Calculated properties

| compound | space group | system | method | remark | result | experiment |
|---|---|---|---|---|---|---|
| WTiV2O8 | C2/m | +4.5% uniaxial strain along [100], other dimensions held | GGA-PBE | - | magnetization M 0.31 Bohr magnetons per atom | - |
| trigonal TiSiC2 | P3m1 | - | GGA-PBEsol | - | calculated energy band gap 1.04 eV | - |
| tetragonal ordered Hf0.5Ti0.5O2 | P-4m2 | - | GW (G₀W₀@PBE) | - | calculated energy band gap 3.96 eV | Hf0.5Ti0.5O2 (orthorhombic, Pbcn): optical gap 3.42 eV (film, as deposited, indirect allowed transition, XPS Hf:Ti 0.48:0.52, optical absorption) |
| orthorhombic ordered Ti0.5Hf0.5WSi2 | Pmm2 | - | DFT-LDA | - | mean density of states in a window of roughly ±0.2 eV centred on EF 0.396 states/eV per atom | - |
| trigonal Ca3Ag3As2P | P3 | - | PW91 | doubtful: it includes the strain energy of another functional's geometry | configurational energy (P-62m ordering taken as zero) -2.939 meV per atom | - |
| rhombohedral ordered Ge0.8Sn0.2Se | R-3m | - | GGA-PBE | - | volume per atom 23.7 A^3/atom | - |
| TaWAl10 | P312 | - | rSCAN | doubtful | mean density of states in a window of roughly ±0.4 eV centred on EF 0.264 states/eV per atom | - |
| CdPbSe2 | P4mm | - | PW91 | - | mean density of states in a window of roughly ±0.2 eV centred on EF 0.154 states/eV per atom; mean magnitude of the group velocity on the Fermi surface 5.733 10⁵ m/s | - |
| trigonal GeHf3O8 | P312 | - | GGA-PBEsol | - | volume per atom 26.7 A^3/atom | - |
| orthorhombic HfSi2O6 | C222 | - | GLLB-SC | - | me* 0.61 m₀ | - |
| tetragonal Sr2CuO4 | I4/mmm | -1.5% strain applied along the [001] axis | PET-OMat-S (machine-learned potential) | - | total energy per atom referenced to zero strain 1.689 meV per atom; uniaxial stress (tension positive) -2.805 GPa | - |
| trigonal Nb3MoCrN5 | P3m1 | under 6 GPa | PET-MAD-S 1.6 (machine-learned potential) | - | volume per atom 10.0 A^3/atom | - |
| W3Mo2Si10 | Fmmm | +1.2% shear strain between [100] and [001] | CHGNet 0.3.0 (machine-learned potential) | - | total energy per atom referenced to zero strain 0.057 meV per atom; τ 0.105 GPa | - |
| cubic HgHF | F-43m | - | GW (G₀W₀@PBE) | - | calculated energy band gap 1.20 eV | - |
| monoclinic ordered AlP0.75As0.25 | Cm | under uniaxial strain of -3.6% in the [010] direction, other dimensions fixed | HSE06@PBE | - | calculated minimum direct band gap 2.102 eV | - |
| monoclinic AuCr2GaO4 | C2/m | under biaxial strain of +2% in the (001) plane | SevenNet-0 (machine-learned potential) | not the ground state | total energy per atom referenced to zero strain 6.792 meV per atom; average in-plane stress (σxx + σyy)/2 (tensile > 0) 4.459 GPa | - |
| cubic Cs2NaScF6 | Fm-3m | - | HSE | - | calculated minimum direct band gap 9.548 eV | - |
| ScCu2InO4 | P312 | on the lattice of ScCu2GaO4 | GGA-PBEsol | - | calculated minimum direct band gap 1.573 eV | - |
| Mo3ReS6Se2 | P3m1 | - | PBE+D3(BJ) | - | a 3.162 Å; c lattice constant 24.50 Å; mass density 6.453 g/cm3; average nearest-neighbor distance 2.419 Å | - |
| ferroelectric orthorhombic HfO2 | - | - | optB86b-vdW | - | volume per atom 11.0 A^3/atom | HfO2 (P21/c): volume 11.53 Å³/atom (diffraction) |
| cubic Hf3CrN4 | Pm-3m | - | GGA-PBEsol | - | formation enthalpy -1.55 eV per atom | - |
| orthorhombic Cu3NbSe2S2 | Cmm2 | under biaxial strain of +1% in the (001) plane | DFT-LDA | - | direction-averaged hole mass mh (harmonic mean) 0.656 m₀ | - |
| orthorhombic VNbO4 | Cmmm | -3.6% strain applied along the [100] axis | GGA-PBEsol | - | magnetization M 0.31 Bohr magnetons per atom | - |
| monoclinic ordered Sn0.25Ge0.5625Si0.1875 | Cm | under biaxial strain of -2% in the (100) plane | GGA-PBE | - | total energy per atom referenced to zero strain 8.914 meV per atom; average in-plane stress (σxx + σyy)/2 (tensile > 0) -2.769 GPa | - |
| Cd2Zn8S8TeSe | Pm | -0.75% uniaxial strain along [100] | GGA-PBEsol | - | a 6.724 Å; lattice parameter b 3.936 Å; c lattice constant 16.30 Å; mass density 4.705 g/cm3; average nearest-neighbor distance 2.355 Å; shortest S nearest-neighbour distance 2.296 Å | - |
| PdNi7 | P2/m | +1.5% biaxial strain in the (001) plane | GGA-PBEsol | - | volume per atom 11.2 A^3/atom | - |
| hexagonal LaRu3As2 | P6/mmm | under biaxial strain of +0.8% in the (0001) plane | GGA-PBEsol | - | mean density of states in a window of roughly ±0.2 eV centred on EF 0.661 states/eV per atom; average in-plane stress (σxx + σyy)/2 (tensile > 0) 1.950 GPa | - |
| hexagonal PbSb | P6/mmm | cell parameters taken from SnSb | WC | - | calculated energy band gap 0.00 eV | unstrained PbSb (phase not stated): band gap 0 eV (a metal, no gap) |
| orthorhombic Fe2CoNi | Pmmm | under biaxial strain of +2% in the (100) plane | MACE-MPA-0 (machine-learned potential) | - | volume per atom 11.8 A^3/atom | - |
| trigonal Ba3SrNb2O9 | P-3m1 | -1% strain applied along the [0001] axis | GGA-PBEsol | - | total energy per atom referenced to zero strain 0.409 meV per atom; uniaxial stress (tension positive) -0.698 GPa | - |
| CaMg2Bi2 | P-3m1 | +1.5% uniaxial strain along [0001] | GW (G₀W₀@PBE) | - | calculated energy band gap 1.09 eV | - |
| alpha-Fe | - | +2.4% strain applied along the [001] axis | LAK | - | mean density of states in a window of roughly ±0.2 eV centred on EF 0.599 states/eV per atom; mean magnitude of the group velocity on the Fermi surface 5.106 10⁵ m/s; spin polarisation near the Fermi level -65.71 %; largest local spin magnetic moment μ_spin 2.669 μB | unstrained Fe (Im-3m): ordered moment 2.2 μB (for Fe, polarized neutron diffraction) |